Crystal; Space group; Case; Theory; Remark; Result; measured
rhombohedral Bi₃SbSe₆; No. 160; -; r2SCAN+D3(BJ); -; volume per atom 28.5 A^3/atom; -
cubic Co₂LiSi; No. 225; on the lattice of LiRh2Si; HISS; "doubtful; without LO-TO splitting"; highest-frequency Γ mode without LO–TO splitting 492 1/cm; -
ScRu2P2; I4/mmm; -; TM; -; volume per atom 14.6 A^3/atom; -
Y6P3TeS2; C2/m; +1.12% shear strain between [100] and [010]; DFT (r2SCAN); without LO-TO splitting; highest-frequency Γ mode without LO–TO splitting 347 1/cm; -
InAu2Sb; R-3m; -; r2SCAN+SOC; -; E_form -0.09 eV atom⁻¹; -
rhombohedral ordered In₁.₅Ga₀.₅S₃; No. 146; -; PBE0; -; volume per atom 21.0 A^3/atom; -
α-GaN; -; -2.4% uniaxial strain along [1-100]; DFT (r2SCAN); -; "lowest Γ-point phonon frequency excluding acoustic modes (imaginary reported as negative) 139.0 1/cm; mean κ_lat (T = 300 K) 248.0 W/(m·K); lattice contribution to the thermal conductivity normal to the c axis at 300 K 248.9 W/(m·K); c-axis phonon thermal conductivity κph at T = 300 K 246.3 W/(m·K); average κL at 300 K (isotopically pure) 341.8 W/(m·K)"; "GaN (P63mc): thermal conductivity = 2 W/(cm K), or 200 W/(m K) (single crystal, 1e+18 carriers per cm³, in the basal plane, 298 K, n-type, laser flash); unstrained GaN (P63mc): thermal conductivity = 195 W/(m K) (300 K, handbook value), thermal conductivity = 200 W/(m K) (along c)"
rhombohedral VLa₂MgO₆; No. 148; -; PET-OMat-S (machine-learned potential); -; lowest Γ-point phonon frequency excluding acoustic modes (imaginary reported as negative) 44.08 1/cm; -
tetragonal Sn₂Cu₂Zr; No. 139; -; hybrid DFT (HSE06); -; "density of electronic states g(E) within roughly 0.2 eV on either side of the Fermi level 0.326 states/eV per atom; Voigt–Reuss–Hill shear modulus 11.07 GPa; isotropic Young's modulus in the Voigt–Reuss–Hill (VRH) scheme 32.02 GPa; elastic stiffness constant C11 108.5 GPa; elastic stiffness constant C12 106.5 GPa; elastic stiffness constant C13 84.52 GPa"; -
monoclinic AuAgCu₁₀; No. 12; -; hybrid DFT (HSE06); -; volume per atom 13.0 A^3/atom; -
r-BN; No. 160; -; PBEsol on HSE06 bands + SOC; -; "directionally averaged electron mobility at 300 K 257.8 cm²/Vs; basal-plane component of the electron mobility tensor at 300 K 304.1 cm²/Vs; μe along c at 300 K 165.3 cm²/Vs; one-third of the trace of the hole mobility tensor at 300 K 144.7 cm²/Vs; μh (⊥ c, 300 K) 203.4 cm²/Vs; mobility of holes in the c direction at 300 K 27.41 cm²/Vs"; "BN (cubic, F-43m): electron mobility = 200 cm²/(V s) (300 K), hole mobility = 500 cm²/(V s) (300 K), hole mobility = 500 cm²/(V s) (300 K, p-type, acceptor concentration 5e18 cm-3), hole mobility = 500 cm²/(V s) (5e+18 carriers per cm³, Hall mobility, p-type); BN (zincblende, F-43m): electron mobility = 200 cm²/(V s) (n-type, highest achieved, donor density 6e16 cm-3)"
ScCoC2; Amm2; -; PET-OMAD-S (machine-learned potential); -; "Voigt–Reuss–Hill shear modulus 106.5 GPa; isotropic Young's modulus in the Voigt–Reuss–Hill (VRH) scheme 269.5 GPa; Hill-averaged Poisson ratio 0.266; longitudinal wave velocity of the polycrystalline aggregate 7.980 km/s; aggregate shear-wave velocity VS 4.509 km/s; Debye temperature from elastic constants 689.9 K"; -
orthorhombic AuK₂BrCl₃; No. 38; -; DFT (r2SCAN); -; "maximum zone-centre vibrational frequency of the computational cell 262.4 1/cm; mixing energy relative to K₂AuBr₄ and K₂AuCl₄ in the P4/mmm structure -0.022 meV atom⁻¹"; -
orthorhombic Al₂PtCu; No. 65; -; HSEsol; -; density of electronic states g(E) within roughly 0.2 eV on either side of the Fermi level 0.191 states/eV per atom; -
tetragonal IrSr₂H₅; No. 107; -; rSCAN; doubtful; effective mass of electrons 0.91 m0; -
monoclinic In₂S₃; No. 12; -; PET-OMAD-S (machine-learned potential); -; "Voigt–Reuss–Hill shear modulus 30.12 GPa; isotropic Young's modulus in the Voigt–Reuss–Hill (VRH) scheme 73.22 GPa; Hill-averaged Poisson ratio 0.215; longitudinal wave velocity of the polycrystalline aggregate 4.176 km/s; aggregate shear-wave velocity VS 2.515 km/s; Debye temperature from elastic constants 292.4 K"; -
rhombohedral LuAg₃Br₆; No. 146; -; DFT (PBEsol); -; volume per atom 26.9 A^3/atom; -
orthorhombic Bi₂Ca₄BaO₂; No. 25; -; r2SCAN+D3(BJ); doubtful: it includes the strain energy of another functional's geometry; mixing energy relative to Ba₅Bi₂O₂ and Ca₅Bi₂O₂ in the P4/mmm structure 61.25 meV atom⁻¹; -
tetragonal Ti₄Y₄Si₃Ge; No. 107; -; DFT (PBEsol); -; "lattice parameter a 5.653 Å; lattice constant c 15.06 Å; calculated density 4.858 g/cm^3; average nearest-neighbor distance ⟨dNN⟩ 2.765 Å"; -
Au2GeTe3; Cmc21; on the lattice of Au2SiTe3; DFT (LDA); -; calculated minimum vertical band gap 0.639 eV; -
tetragonal CuAuZn₄; No. 123; -; hybrid DFT (HSE06); doubtful: it includes the strain energy of another functional's geometry; E_form -0.11 eV atom⁻¹; -
Ga4CO4; Cmc21; -; SevenNet-0+D3(BJ) (machine-learned potential); -; Debye temperature from elastic constants 409.3 K; -
ZnHgTe2; P3m1; -; DFT (PBEsol); -; lowest Γ-point phonon frequency excluding acoustic modes (imaginary reported as negative) 18.60 1/cm; -
monoclinic SnHg₂GeAs₂P₂; No. 5; -; DFT (PBEsol); -; volume per atom 25.0 A^3/atom; -
Sr2TiAlO6; Fm-3m; -; hybrid DFT (HSE06); without LO-TO splitting; highest-frequency Γ mode without LO–TO splitting 797 1/cm; -
orthorhombic Al₄NiRhRu₂; No. 25; -3% uniaxial strain along [100]; hybrid DFT (HSE06); -; volume per atom 12.6 A^3/atom; -
trigonal Ag₂LaCaAs₂; No. 164; -; optB88-vdW; -; E_form -0.81 eV atom⁻¹; -
rhombohedral Sn₆AuNi₅; No. 148; -2.25% biaxial strain in the (0001) plane; SevenNet-l3i5 (machine-learned potential); without LO-TO splitting; highest-frequency Γ mode without LO–TO splitting 226 1/cm; -
rhombohedral BiTaNa₂O₆; No. 146; at 4 GPa; DFT (r2SCAN); -; static εr 45.3; -
tetragonal BiCu₂LiS₄; No. 121; -; r2SCAN+SOC; -; "density of electronic states g(E) within roughly 0.4 eV on either side of the Fermi level 0.512 states/eV per atom; mixing energy relative to Cu₃BiS₄ and Li₃BiS₄ in the I-42m structure 10.10 meV atom⁻¹"; -
trigonal ScLu₂Li₃Te₆; No. 162; -; AM05; -; "hole effective mass (harmonic mean over directions) 0.270 m0; mixing energy relative to LiLuTe₂ and LiScTe₂ in the P-3m1 structure 2.230 meV atom⁻¹"; -
SrVF6; R-3m; -1% biaxial strain in the (11-20) plane; SevenNet-l3i5+D3(BJ) (machine-learned potential); -; lowest Γ-point phonon frequency excluding acoustic modes (imaginary reported as negative) -36.31 1/cm; -